Calculated properties

We ran r2SCAN on TiTaSb (I4/mmm) and found that its mean atomic volume is 19.4 A^3/atom.

We ran r2SCAN on Sc$_{4}$CoAl (F-43m) and found that its mean atomic volume is 19.9 A^3/atom.

We ran r2SCAN on Y$_{3}$CBi (Pm-3m) and found that its mean atomic volume is 23.8 A^3/atom.

When Pb3Zn3WO6(PO4)2 (P321) is calculated with r2SCANh, the mean atomic volume is 13.7 A^3/atom. In experiments on Pb3Zn3WO6(PO4)2 (P321), the volume is 13.79 Å³/atom (293 K, diffraction).

We ran r2SCAN on alpha-hexaboron monoxide and found that its mean atomic volume is 7.3 A^3/atom. Measurements on it find a volume of 7.34 Å³/atom (diffraction).

We ran r2SCAN on KCdGeAs2 (P-1) and found that its mean atomic volume is 26.7 A^3/atom. Experiment gives it a volume of 26.13 Å³/atom (173 K, diffraction).

When lithium gadolinium double molybdate (LiGdMo$_{2}$O$_{8}$) (P2/c) is calculated with r2SCAN+U, the mean atomic volume is 12.3 A^3/atom.

We ran r2SCAN on Ce$_{3}$Pt$_{3}$Bi$_{4}$ (I-43d) and found that its mean atomic volume is 25.7 A^3/atom.

When P2-sodium cobalt oxide (P6$_{3}$/mmc) is calculated with r2SCAN+U, the mean atomic volume is 9.3 A^3/atom.

We ran r2SCAN on Cu$_{2}$ZnSnSe$_{2}$S$_{2}$ (Pmn2$_{1}$) and found that its mean atomic volume is 21.4 A^3/atom.

When BaMg$_{3}$GeN$_{4}$ (P-1) is calculated with r2SCAN, the mean atomic volume is 13.6 A^3/atom.

We ran r2SCAN on Tm3Pd4Ge4 (Immm) and found that its mean atomic volume is 18.1 A^3/atom. In experiments on Tm3Pd4Ge4 (Immm), the volume is 18.25 Å³/atom (diffraction).